## AlY3Se6 in Cmc21, #36
r2SCAN+rVV10 results
volume: 25.8 Å3/atom

## KCO in I4/mmm, #139
r²SCAN results
volume: 16.2 Å3/atom

## Bi2Au2Ba in P21/m, #11
r2SCAN+rVV10 results
volume: 28.3 Å3/atom

## BiPbCs2 in Pbcm, #57
r2SCAN+rVV10 results
volume: 45.0 Å3/atom

## PtSc2Si in Amm2, #38
r²SCAN results
volume: 18.6 Å3/atom

## Pu4NaO12 in C2/m, #12
r²SCAN results
volume: 16.1 Å3/atom

## V3Cu2N in P4132
r²SCAN results
volume: 11.1 Å3/atom

## Sn2Nb5Ti in P-4m2, #115
r²SCAN results
volume: 18.6 Å3/atom

## Na2ZnTi3O8 in R3m
r²SCAN results
volume: 12.3 Å3/atom

## CoFe in P-3m1, #164
r²SCAN results
volume: 11.4 Å3/atom
experimental value: CoFe (Pm-3m): volume = 11.66 Å³/atom (diffraction)

## Li2Y2NpS6 in C2/m
r²SCAN results
volume: 22.7 Å3/atom

## BaMg2AgGa in I4mm
r²SCAN results
volume: 26.3 Å3/atom

## GaAu3Ba2 in Fmmm, #69
r²SCAN results
volume: 28.4 Å3/atom

## ordered Rb0.4Na0.6Br in C2/m, #12
r2SCAN+rVV10 results
volume: 31.7 Å3/atom

## U2AcCs3Te6 in C2/m, #12
r2SCAN+rVV10 results
volume: 42.8 Å3/atom

## Sn3AgK2S8 in R3m, #160
r2SCAN+rVV10 results
volume: 27.1 Å3/atom

## Bi4As3Te in Pm, #6
r2SCAN+rVV10 results
volume: 29.2 Å3/atom

## Ir3Ni in I4/mmm, #139
r²SCAN results
volume: 13.5 Å3/atom

## Ga2Ti2Mg in P4/mbm, #127
r²SCAN results
volume: 16.9 Å3/atom

## Mg2Na3F7 in I4/mmm, #139
r²SCAN results
volume: 12.1 Å3/atom

## Mg3Ba2Ge4 in C2/m, #12
r²SCAN results
volume: 25.4 Å3/atom

## Tc2SeS3 in P-1
r2SCAN+rVV10 results
volume: 18.9 Å3/atom

## OsK2CsBr8 in P2/m, #10
r2SCAN+rVV10 results
volume: 31.4 Å3/atom

## lanthanum magnesium titanate in R-3, #148
r²SCAN results
volume: 12.1 Å3/atom
experimental value: La2MgTiO6 (P21/c): volume = 12.10 Å³/atom (diffraction)